| formula | symmetry | system | method | volume [Å3/atom] | observed |
|---|---|---|---|---|---|
| Cr4CaS8 | R-3m | alternating spin-up and spin-down (10-10) planes | DFT (PBEsol) | 19.3 | - |
| GaInSc2O6 | R3 | - | MACE-MPA-0 (machine-learned potential) | 11.8 | - |
| Zn2SSe | P-6m2 | at 4 GPa | DFT (PBEsol) | 16.6 | - |
| GaAlP2 | P3m1 | at 10 GPa | GFN1-xTB (tight binding) | 19.6 | - |
| NiIrFe2 | P4/mmm | - | PET-OMat-S (machine-learned potential) | 12.6 | - |
| 2H-SiC | - | uniaxial [1-100] strain of -3% | DFT (PBE) | 10.3 | unstrained SiC (P63mc): volume = 10.34 Å³/atom (diffraction) |
| Al2Cu2Co | R3m | biaxially strained by -1% in the (0001) plane | EAM (force field) | 13.4 | - |
| GaIn3SbAs3 | R3m | biaxially strained by +1% in the (0001) plane | MACE-MPA-0 (machine-learned potential) | 30.1 | - |